First-principles data

At the MACE-MPA-0 (machine-learned potential) level, Ti2Ni in Fmmm shows a volume of 15 Å³/atom. In the lab, Ti2Ni (Fd-3m) shows a volume of 14.94 Å³/atom (diffraction).
At the HISS level, cubic TaSb in No. 198 shows a volume of 19 Å³/atom.
At the r2SCAN+SOC level, tetragonal TaRh₂ in No. 141 shows a volume of 15 Å³/atom.
According to DFT (r2SCAN), Pd5Ag7 in C2/m has a volume of 16 Å³/atom.
According to PET-OMat-S (machine-learned potential), tetragonal ordered Pd₃PtZn₁.₅Cd₀.₅ in No. 107 has a volume of 15 Å³/atom.
According to BEEF-vdW, monoclinic PbAtI in No. 8 has a volume of 50 Å³/atom.
At the DFT-PBEsol level, orthorhombic Nb₄Ni in No. 69 shows a volume of 16 Å³/atom.
At the hybrid DFT (HSE06) level, tetragonal ordered PbSe₀.₅Te₀.₅ in No. 141 shows a volume of 32 Å³/atom.
At the DFT (r2SCAN) level, Y3Mg2Ga in C2/m shows a volume of 26 Å³/atom.
According to DFT (r2SCAN), Ag4Ga4Se3S5 in P1 has a volume of 23 Å³/atom.
At the DFT (r2SCAN) level, tetragonal CdSn₂Te₃ in No. 139 shows a volume of 31 Å³/atom.
At the DFT (r2SCAN) level, orthorhombic ordered RbCl₀.₂I₀.₈ in No. 71 shows a volume of 48 Å³/atom.
According to N12, monoclinic ordered PbSnSTe₀.₅Se₀.₅ in No. 12 (remark: doubtful: the cells may differ in a second way, such as a distortion that only some of them made, so their differences needn't come from the stated change) has a volume of 28 Å³/atom.
According to MACE-MPA-0+D3(BJ) (machine-learned potential), Hf3PtS8 in P2/m has a volume of 21 Å³/atom.
At the DFT (r2SCAN) level, hexagonal Hf₄AuZnN₂ in No. 187 shows a volume of 16 Å³/atom.
According to PET-OMAD-S (machine-learned potential), tetragonal germanium ditelluride in No. 122 has a volume of 31 Å³/atom.